PBE0 predicts that trigonal HfSSe (P3m1, no. 156) ((0001) biaxial strain, ε_∥ = +3%, ε_⊥ = 0) has a computed smallest direct gap of 3.043 eV. DFT (r2SCAN) gives γ-TaNO a shortest distance from O to its first shell of neighbours of 1.914 Å and a longest distance from O to its first shell of neighbours of 1.978 Å. DFT (PBEsol) predicts that orthorhombic WTiO4 (Cmmm, no. 65) (+1.5% (001) biaxial strain) has a volume of 10.9 Å³/atom. HSE03 predicts that β-GeTe has a computed band gap of 0.65 eV. In the lab, GeTe (amorphous) shows an optical gap of 0.7 eV (298 K, Tauc extrapolation, optical absorption). DFT (PBEsol) gives orthorhombic DyLaNi2C4 (Amm2, no. 38) (-1.2% (001) biaxial strain) a longest distance from Ni to its first shell of neighbours of 1.983 Å and a strain normal to the (001) plane of 0.997 %. MACE-MPA-0 (machine-learned potential) predicts that monoclinic Ni2PAsSe6 (Cm, no. 8) (remark: doubtful: it includes the strain energy of another functional's geometry) has an energy of formation of -0.12 eV/atom. r²SCAN+D3(BJ)-ATM gives hexagonal GaS (P6_3/mmc, no. 194) an energy of formation of -0.45 eV/atom. Experiment gives GaS (hexagonal, P63/mmc) a formation enthalpy of -209.2 kJ/mol (298 K). DFT (PBE) gives rhombohedral Zr2CN (R-3m, no. 166) (-1.5% (0001) biaxial strain) a density of states within about 0.2 eV of the Fermi level of 0.254 states/eV per atom and a mean Fermi velocity of 8.122 10⁵ m/s. DFT (PBEsol) gives Rh2P (Fm-3m) a density of states within about 0.2 eV of the Fermi level of 0.318 states/eV per atom, a mean Fermi velocity of 8.571 10⁵ m/s, a shear modulus (Hill average) of 91.45 GPa, a Young's modulus (Hill average) of 244.3 GPa, an elastic constant C11 of 505.8 GPa and an elastic constant C12 of 118.9 GPa. PET-OMAD-S+D3(BJ) (machine-learned potential) predicts that orthorhombic InGaPSb (Pmm2, no. 25) ((001) biaxial strain, ε_∥ = -2.4%, ε_⊥ = 0) has a lowest optical phonon at the zone centre (negative if imaginary) of 37.55 cm⁻¹. DFT (PBEsol) predicts that cubic NaAg3Li4S4 (P-43m, no. 215) has an energy of formation of -0.87 eV/atom. DFT (PBEsol) gives tetragonal ErNbO4 (I-4m2, no. 119) an energy of formation of -2.99 eV/atom. DFT (r2SCAN) gives monoclinic Sc5Al2N7 (C2/m, no. 12) a lattice constant a of 9.861 Å, a lattice constant b of 4.428 Å, a lattice constant c of 6.886 Å, a density of 4.197 g/cm³, a mean distance to the nearest neighbour of 2.113 Å and a β of the conventional cell of 97.45 °. DFT (PBE) gives tetragonal HfCr2Ni9 (I4/mmm, no. 139) a lattice constant a of 3.583 Å and a lattice constant c of 21.77 Å. PET-MAD-S 1.6 (machine-learned potential) gives hexagonal LiAlPI (P6_3mc, no. 186) a volume of 26.4 Å³/atom. MACE-MPA-0 (machine-learned potential) gives HfNbO4 (I41/a) an energy relative to the P-4m2 structure of 4.33 meV/atom. DFT (PBE) gives tetragonal SrPbTi2O6 (I-42m, no. 121) (remark: without LO-TO splitting) a top optical phonon of 775 cm-1. GFN1-xTB (tight binding) predicts that B1 InN (ε_[001] = -0.75%, uniaxial) has a volume of 14.3 Å³/atom. In experiments on unstrained InN (P63mc), the volume is 15.39 Å³/atom (diffraction). RPBE gives trigonal Li3LaBi2 (P-3m1, no. 164) (-1% (0001) biaxial strain) a volume of 25.1 Å³/atom. Measurements on unstrained Li3LaBi2 (P-3m1) find a volume of 24.06 Å³/atom (200 K, diffraction). DFT (PBE) predicts that tetragonal LaBiFe2O6 (P4/mmm, no. 123) (remark: doubtful: it includes the strain energy of another functional's geometry) has an energy of formation of -1.63 eV/atom. r²SCAN+rVV10 predicts that cubic Mg2HfTiO6 (Fm-3m, no. 225) (remark: doubtful) has a hole mass (harmonic mean over directions) of 1.469 m_e. DFT (PBE) predicts that hexagonal V3Fe3Sn2 (P-6m2, no. 187) (ε_[0001] = +4.5%, uniaxial) has a density of states within about 0.2 eV of the Fermi level of 0.809 states/eV per atom, a spin polarisation near the Fermi level of 10.29 %, a largest spin moment on one atom of 2.176 μB, an energy relative to the unstrained cell of 14.78 meV/atom and a uniaxial stress, positive in tension of 7.527 GPa. RPBE predicts that monoclinic CaHfH6 (C2/m, no. 12) (remark: doubtful: the gap is so narrow that the bands may be crossed or inverted) has a computed smallest direct gap of 0.537 eV. r²SCAN+D3(BJ) gives tetragonal HfZr3O8 (P-42m, no. 111) (remark: without LO-TO splitting) a top optical phonon of 724 cm-1. SevenNet-0 (machine-learned potential) gives EuPbSeTe (R3m) (+1.5% biaxial strain in the (0001) plane) a volume of 33.3 Å³/atom. GW (G0W0@PBE) gives tetragonal CaCl2 a computed band gap of 8.41 eV. In the lab, CaCl2 (Pnnm) shows a band gap of 10.5 eV (single crystal, XPS and quantum yield). DFT (PBEsol) predicts that cubic MnCoS (F-43m, no. 216) has a volume of 12.7 Å³/atom. DFT (r2SCAN) gives orthorhombic ZnPb (Pmma, no. 51) (remark: without LO-TO splitting) a top optical phonon of 169 cm-1. DFT-LDA predicts that TiSi (F-43m) has a density of 2.772 g/cm³, a mean distance to the nearest neighbour of 2.454 Å, a lattice constant a of 5.667 Å and a shortest distance from Ti to another atom of 2.454 Å. In experiments on TiSi (Pnma), the density is 4.32 g/cm³ (X-ray). DFT (r2SCAN) predicts that cubic AlCo (Pm-3m, no. 221) (same cell size and shape as HfCo) has a net moment of 0.59 μB/atom. DFT (PBEsol) gives trigonal Al2InGa3N3P3 (P31m, no. 157) an energy of formation of -0.46 eV/atom. MS2 predicts that monoclinic PtNi3SiGe3 (Pm, no. 6) has a density of states within about 0.2 eV of the Fermi level of 0.300 states/eV per atom.